Computed values

L12 Ir3Ti (Pm-3m, #221), Pd_Ir center, 1 in 24
functional: PBEsol
average DOS within approximately ±0.4 eV of the Fermi level: 0.708 states/eV per atom

MoSSe (Pnnm, #58)
functional: r2SCAN+D3(BJ)
volume: 19.2 A^3/atom

Ba2SiO4 (P21/m), (010) surface, 5.7 Å film
functional: r2SCAN+D4
VBM depth below vacuum: 4.34 eV

InSbTe2(10-10) surface (R-3m, #166), 7.7 Å film
functional: HSE06
remark: doubtful: it includes the strain energy of another functional's geometry
E_surf: 0.19 J m-2

Ruddlesden-Popper strontium orthotitanate
functional: r2SCAN
volume: 13.7 A^3/atom
lab value: volume = 13.58 Å³/atom (diffraction)

LuPb2(101) surface (I4/mmm, #139), 14.5 Å film
functional: HSE06
average DOS within approximately ±0.2 eV of the Fermi level: 0.539 states/eV per atom

Mg6Ga5Al (Immm)
functional: r2SCAN
cell parameter a: 4.247 angstrom
lattice parameter b: 8.159 angstrom
c: 12.79 angstrom
volumetric mass density: 3.908 g/cm3
average nearest-neighbor distance ⟨dNN⟩: 2.894 angstrom
shortest interatomic distance: 2.868 angstrom

Al4EuIrSi2 (P4/mmm, #123), Sr_Eu center, 1 in 4
functional: HSE06
substitution energy E_sub: 0.33 eV

Au2Te2Y7 (Imm2, #44), Al_Au center, 1 in 6
functional: r2SCAN
cell parameter a: 4.116 angstrom
lattice parameter b: 15.52 angstrom
c: 9.746 angstrom
average nearest-neighbor distance at the 7-coordinate dopant site: 3.094 angstrom
lattice volume change on a per-atom basis: 0.246 %

Pd2Te3 (P-3m1, #164)
functional: r2SCAN
heat of formation: -0.34 eV per atom

HgZn3SeTe3 (P3m1), Sb substituting for Te (next to 1 Hg and 3 Zn), 1 in 12
functional: PET-MAD-S 1.6+D3(BJ) (machine-learned potential)
substitution energy E_sub: 1.16 eV

Co2NiSi5V (P3m1, #156)
functional: PBEsol
remark: without LO-TO splitting
highest Γ-point phonon frequency: 391 cm⁻¹

PbTiO3 (lead titanium oxide) (C2/m, #12)
functional: PBEsol
theoretical lowest direct band-gap energy E_dir: 2.498 eV

Al2CMo3 (P4_132, #213), Cr_Mo center, 1 in 12
functional: PBEsol
cell parameter a: 6.798 angstrom
average nearest-neighbor distance at the 2-coordinate dopant site: 2.025 angstrom
lattice volume change on a per-atom basis: -1.026 %

AlCaInMg5 (C2/c, #15)
functional: HISS
remark: doubtful
average DOS within approximately ±0.4 eV of the Fermi level: 0.258 states/eV per atom

AgAsLi2S4(100) surface (I-42m, #121), 5.5 Å film
functional: HSE06
average nearest-neighbor distance ⟨dNN⟩: 2.229 angstrom
vertical distance between the film's topmost and bottommost nuclei: 5.359 angstrom
shortest interatomic distance: 2.104 angstrom